Q: What does DFT-PBEsol give for AuCu3-type LaSn3?
A: The volume is 26.5 A^3/atom.
Experimentally, LaSn3 (Pm-3m) has a volume of 27.17 Å³/atom (diffraction).

Task: estimate the DFT-PBE result for KRe2S6 (Fd-3m) (at 8 GPa).
Answer: volume 21.8 A^3/atom

Q: What does DFT-PBE give for CuO2 (Fd-3m) (at a pressure of 4 GPa)?
A: The volume is 11.2 A^3/atom.
As measured, CuO2 (Fmmm) at ambient pressure has a volume of 18.93 Å³/atom (diffraction).

Task: estimate the optB88-vdW result for TaMoS2Te2 (P3m1).
Answer: volume 23.0 A^3/atom